First-principles data

[GW (G0W0@LDA)] Al2GaN3 [P3m1], +4.5% [11-20]/[1-100] shear strain: theoretical band gap = 4.16 eV [experimental value: Al2GaN3 (alloy, P63mc): band gap 4.87 eV (film, optical transmittance and reflectance)]
[PBEsol] InAl2Sc3N6 [C2/m], (001) plane strained biaxially by -1.5%: theoretical band gap = 0.72 eV
[PBEsol] vacancy-ordered double perovskite Cs2TeCl6: theoretical band gap = 2.58 eV [experimental value: optical gap 2.51 eV (powder, optical absorption edge)]
[PBE] Zn7S2Se5 [R3m]: theoretical band gap = 1.19 eV
[LAK] Al3Cu [C2/m]: theoretical band gap = 0.00 eV
[r2SCAN+rVV10] PtAu2NiSi4 [Pm]: theoretical band gap = 0.00 eV
[LDA] InAlGa2Y2N6 [P1]: theoretical band gap = 2.32 eV
[GW (G0W0@PBEsol)] GaLiO2 [P4/mmm]: theoretical band gap = 3.58 eV [experimental value: GaLiO2 (Pna21): band gap 5.2 eV]
[vdW-DF-cx] Nb4Ta2AsP5 [Cm], under uniaxial strain of +2% in the [010] direction: theoretical band gap = 0.00 eV
[PBE0@PBE] Al3GaO6 [R-3], (0001) plane strained biaxially by +2%: theoretical band gap = 6.48 eV [experimental value: Al3GaO6 (alloy, R-3c): band gap 7.88 eV (film, XPS energy-loss onset)]
[r2SCAN] 2H-GaP, +3.6% [11-20]/[0001] shear strain: theoretical band gap = 1.64 eV [experimental value: GaP (P63mc): band gap 2.19 eV (nanostructure, film, 10 K, photoluminescence excitation)]
[MS2] BN [F-43m], at 3 GPa: theoretical band gap = 4.97 eV [experimental value: BN (zincblende, F-43m) at ambient pressure: band gap 6.4 eV (300 K)]
[LDA] ScInAlN3 [C2/m], -3.6% biaxial strain in the (100) plane: theoretical band gap = 2.04 eV
[PBEsol] Al4P2AsSb [Pmm2], under uniaxial strain of +3% in the [001] direction: theoretical band gap = 0.25 eV
[rVV10] GaTlSSe [P-6m2]: theoretical band gap = 0.00 eV
[PBE0] Cd2AsCl [P3m1]: theoretical band gap = 0.00 eV
[PBEsol] AgCo4Rh [P-6], (10-10) plane strained biaxially by +1.5%: theoretical band gap = 0.00 eV
[PBEsol] Hf2SrBaO6 [P4/mmm]: theoretical band gap = 3.65 eV
[PBE] Sn3SeTe2 [P-3m1], (0001) plane strained biaxially by -0.75%: theoretical band gap = 0.00 eV
[PBE] ZrSiO4 [P4/mmm]: theoretical band gap = 0.00 eV [experimental value: ZrSiO4 (amorphous): band gap 6.0 eV]
[r2SCAN] sylvite (KCl): theoretical band gap = 5.84 eV [experimental value: optical gap 7.8 eV (lowest absorption peak)]
[PBE+D3] Ag5CuSn2 [Pm], -1.2% uniaxial strain along [001]: theoretical band gap = 0.00 eV
[r2SCAN] MgCuPCl [Pmm2], at 3 GPa: theoretical band gap = 0.00 eV
[PBEsol+D3(BJ)] As2STe2 [R3m], keeping the Sb2STe2 lattice: theoretical band gap = 0.37 eV